{"compound": "ZnSnTe2", "space_group": "P-3m1", "system": "3 + 3 superlattice", "method": "GGA-PBEsol", "calculated band gap [eV]": 0.0}
{"compound": "BaSnN₂", "space_group": "I4̄2d", "method": "PET-OMat-S (machine-learned potential)", "energy of formation [eV/atom]": -0.3}
{"compound": "silicon(IV) sulfide (SiS₂)", "system": "2D slab, 2L, θ = 180°, S atop S", "method": "MS1", "ionization energy [eV]": 6.7}
{"compound": "CaIrO3-type magnesium metagermanate", "method": "revM11", "calculated band gap [eV]": 10.7, "measured": "MgGeO3 (Pbca): optical gap 5.68 eV (polycrystal, 295 K, diffuse reflectance)"}
{"compound": "Ti₄InPb", "space_group": "Amm2", "system": "superlattice with 1/1 periodicity", "method": "PET-OMat-S (machine-learned potential)", "bulk modulus [GPa]": 98}
{"compound": "TlRbLi₂TeSe", "space_group": "P4mm", "system": "superlattice with 1/1 periodicity", "method": "GGA-PBEsol", "mean electron mass [m_e]": 0.48}
{"compound": "MgZn₃Hg₂Te₂Se₄", "space_group": "Cm", "method": "r2SCAN meta-GGA", "volume [Å³/atom]": 27}
{"compound": "discandium carbide (Sc₂C)", "space_group": "P3̄m1", "method": "BLYP", "density of states within about 0.4 eV of the Fermi level [states/eV per atom]": 0.896}
{"compound": "V₆PdPt", "space_group": "Pm3̄", "system": "superlattice with 1/1 periodicity", "method": "LDA+SOC", "calculated band gap [eV]": 0.0}
{"compound": "Rb4CuAgP2", "space_group": "Amm2", "system": "2 + 2 superlattice", "method": "HSE06 hybrid DFT", "mean distance from Cu to its 2 nearest neighbours [Å]": 2.262}
{"compound": "PdCuSe₄", "space_group": "P2/m", "method": "GGA-PBEsol", "density of states within about 0.4 eV of the Fermi level [states/eV per atom]": 0.460, "shear modulus (Hill average) [GPa]": 28.77, "Young's modulus (Hill average) [GPa]": 72.05, "highest zone-centre vibration of the computed cell [cm⁻¹]": 245.3, "Poisson's ratio (Hill average)": 0.252, "longitudinal speed of sound in a polycrystal [km/s]": 3.509}
{"compound": "YbPdPtPb", "space_group": "P4/mmm", "system": "1 + 1 superlattice", "method": "rVV10+SOC", "volume [Å³/atom]": 21}
{"compound": "CsCl-type NdCd", "method": "r2SCAN meta-GGA", "remark": "doubtful: the cells may be in different spin or electronic states, so their differences needn't come from the stated change", "energy of formation [eV/atom]": -0.3}
{"compound": "Mn₄BC", "space_group": "P4/mcc", "system": "superlattice with 1/1 periodicity", "method": "GGA-PBEsol", "energy of formation [eV/atom]": -0.2}
{"compound": "NbPd2", "space_group": "Immm", "method": "DFT-LDA", "volume [Å³/atom]": 15}
{"compound": "tetragonal rutile tin(IV) oxide", "method": "HSE06 hybrid DFT", "volume [Å³/atom]": 12, "measured": "volume 11.92 Å³/atom (diffraction)"}
{"compound": "Be8CoIrAl2", "space_group": "P-4m2", "system": "1 + 1 superlattice", "method": "GGA-PBEsol", "calculated band gap [eV]": 0.6}
{"compound": "NbIrCo₂", "space_group": "Ama2", "method": "GGA-PBEsol", "volume [Å³/atom]": 13}
{"compound": "LaZnAl₂Ge", "space_group": "I4mm", "method": "DFT-LDA", "remark": "doubtful: it includes the strain energy of another functional's geometry", "energy of formation [eV/atom]": -0.5}
{"compound": "Cr2Co", "space_group": "Fd-3m", "method": "HSE06 hybrid DFT", "calculated band gap [eV]": 0.0}
{"compound": "InGaBiAs", "space_group": "P4̄m2", "system": "superlattice with 2/2 periodicity", "method": "GGA-PBEsol", "energy of formation [eV/atom]": 0.0}
{"compound": "Zr₂NbVC₂N₂", "space_group": "Pmm2", "system": "superlattice with 1/1 periodicity", "method": "DFT-LDA", "density of states within about 0.4 eV of the Fermi level [states/eV per atom]": 0.419}
{"compound": "Hf₂Sn", "space_group": "I4/mcm", "method": "MS-B86bl", "density of states within about 0.4 eV of the Fermi level [states/eV per atom]": 0.442}
{"compound": "tetragonal lanthanum orthovanadate", "space_group": "I4₁/amd", "method": "WC", "remark": "doubtful: it includes the strain energy of another functional's geometry", "energy of formation [eV/atom]": -3.2}
{"compound": "Ti3Pt", "space_group": "Pm-3n", "method": "TPSS", "remark": "doubtful: it includes the strain energy of another functional's geometry", "energy of formation [eV/atom]": -0.6}
{"compound": "TiGeO₄", "space_group": "I4₁/amd", "method": "HSE06 hybrid DFT", "energy of formation [eV/atom]": -2.3}
{"compound": "ordered Co₂FeAl₀.₅Ga₀.₅", "space_group": "Pmmn", "system": "superlattice with 2/2 periodicity", "method": "HISS", "net moment [μB/atom]": 1.4}
{"compound": "ordered Zr₀.₅Ti₀.₅S", "space_group": "Pmma", "system": "superlattice with 1/1 periodicity", "method": "PET-MAD-S 1.6 (machine-learned potential)", "bulk modulus [GPa]": 124}
{"compound": "SrCoPdGa", "space_group": "P2₁/m", "system": "superlattice with 2/2 periodicity", "method": "r2SCAN meta-GGA", "energy of formation [eV/atom]": -0.4}
{"compound": "chalcopyrite magnesium silicon diphosphide", "method": "HSE06 hybrid DFT", "energy of formation [eV/atom]": -0.5}
{"compound": "CaTlSeBr", "space_group": "R3m", "method": "DD-PBE0", "calculated band gap [eV]": 3.3}
{"compound": "Mn₂FeIr₂CoGa₂", "space_group": "P4̄m2", "method": "r2SCAN+rVV10", "largest spin moment on one atom [μB]": 3.470}